rhombohedral Pb$_2$ZrSnO$_6$ (R3m, rhombohedral)
functional: MACE-MPA-0 (machine-learned potential)
lowest zone-center optical phonon frequency (negative if imaginary): -84.38 1/cm

monoclinic Si$_2$GeSn (Cm, monoclinic), -3.6% strain along [100], no Poisson relaxation
functional: MACE-MPA-0 (machine-learned potential)
total energy per atom referenced to zero strain: 11.56 meV atom⁻¹
applied uniaxial stress (σ > 0 for tension): -4.289 GPa

SbB7P8 (Imm2)
functional: LDA
theoretical band gap: 0.00 eV

Ti (Im-3m)
functional: rev-vdW-DF2
density of states within about 0.2 eV of the Fermi energy: 2.191 states/eV per atom
average Fermi velocity: 3.082 10⁵ m/s
E − E$_{hcp}$: 100.4 meV atom⁻¹

tetragonal Pb$_2$STe (P4/mmm, tetragonal)
functional: PBE
theoretical lowest direct band-gap energy E$_{dir}$: 0.150 eV

monoclinic MgCd$_2$ZnTe$_4$ (Cm, monoclinic)
functional: HSE06@PBE
theoretical lowest direct band-gap energy E$_{dir}$: 1.840 eV

CdZn4S5 (R3m)
functional: PBEsol
theoretical lowest direct band-gap energy E$_{dir}$: 1.528 eV
experimental value: CdZn4S5 (alloy, F-43m): band gap = 3.25 eV (film, 190 nm, optical absorption)

tetragonal ScFe$_4$Si$_2$ (P4$_2$/mnm, tetragonal)
functional: PBE
formation energy from the elements: -0.49 eV per atom